DFT results

compound & symmetry & case & method & theoretical band gap [eV] & lab value \\
\hline
orthorhombic BaCu$_2$Se$_2$ & - & - & DD-r2SCANH with spin-orbit coupling & 1.7 & optical gap 1.8 eV (roughly, at room temperature, by optical transmission and diffuse reflectance, on a polycrystal) \\
SrCdHf2O6 & R3 & - & DFT-r2SCAN & 3.5 & - \\
YFe$_4$B$_{12}$ & Immm, #71 & - & DFT-r2SCAN & 0.0 & - \\
Ca2BrCl3 & I212121 & - & DD-r2SCANH with spin-orbit coupling & 7.6 & - \\
barium metatitanate & Cmcm, #63 & - & r2SCANh & 4.8 & BaTiO3 (P4mm): band gap 3.05 eV (approximate value) \\
Rb$_2$HgTe & Fm$\bar{3}$m, #225 & - & DFT-HSE06 & 2.6 & - \\
Pd$_2$SnSb & P$\bar{6}$m2, #187 & - & DFT-r2SCAN & 0.0 & - \\
LuO(OH) & P63mc & - & r2SCAN+D4 & 4.7 & - \\
LiTlHgTe$_2$ & I$\bar{4}$m2, #119 & - & HSEsol & 1.1 & - \\
CsBa2I5 & P21/c & - & r2SCAN+rVV10 & 4.0 & - \\
vacancy-ordered double perovskite cesium hexabromohafnate & Fm$\bar{3}$m, #225 & - & DD-r2SCANH with spin-orbit coupling & 5.6 & - \\
sodium lutetium tetrafluoride & I4$_1$/amd, #141 & - & DFT-r2SCAN & 7.1 & - \\
K$_4$Te$_2$(CO$_3$) & P$\bar{3}$m1, #164 & - & DFT-HSE06 & 1.9 & - \\
lutetium orthotantalate & P2$_1$, #4 & - & GW (G₀W₀@r2SCAN) & 5.5 & - \\
Y$_2$CdO$_2$Br$_4$ & P2$_1$/m, #11 & - & DFT-r2SCAN & 3.7 & - \\
CuF6 & R-3 & - & DFT-r2SCAN & 0.0 & - \\
MgNi2Bi & Fm-3m & - & DFT-r2SCAN & 0.0 & - \\
LaHS & P6$_3$/mmc, #194 & start: r²SCAN & GW (G₀W₀@r2SCAN) & 3.7 & - \\
NaLaSe2 & R-3m & - & DFT-HSE06 & 2.9 & - \\
NiMnO(PO$_4$) & C2/c, #15 & - & r2SCAN+U & 0.8 & - \\
KSnBi & P6$_3$mc, #186 & - & r2SCAN+rVV10 & 0.1 & - \\
Fe$_2$VO$_5$ & C2/c, #15 & - & r2SCAN+U & 1.3 & - \\
Cs$_2$Ca$_2$BrCl$_5$ & I422, #97 & - & DD-r2SCANH with spin-orbit coupling & 8.2 & - \\
GdRhTl5 & P4/mmm & - & DFT-r2SCAN & 0.0 & - \\
AgCu$_3$S$_5$ & R3m, #160 & - & DFT-r2SCAN & 0.0 & - \\
rubidium hexafluorotantalate(V) & R$\bar{3}$, #148 & - & DFT-HSE06 & 8.6 & - \\
double perovskite Ba$_2$LuSbO$_6$ & - & - & DFT-HSE06 & 5.4 & - \\
SrCr$_2$S$_4$ & Imma, #74 & - & DFT-r2SCAN & 1.2 & - \\
perovskite calcium hafnium sulfide & - & - & DFT-HSE06 & 2.3 & - \\
zinc-blende aluminum monophosphide & F$\bar{4}$3m, #216 & spin-restricted & DFT-r2SCAN & 1.9 & AlP (zinc blende, F-43m): band gap 2.43 eV (298 K) \\
cesium hexafluorostannate(IV) & Fm$\bar{3}$m, #225 & - & DFT-HSE06 & 8.2 & - \\
Th$_3$Pt$_3$Bi$_4$ & I$\bar{4}$3d, #220 & start: r²SCAN & GW (G₀W₀@r2SCAN) & 1.0 & - \\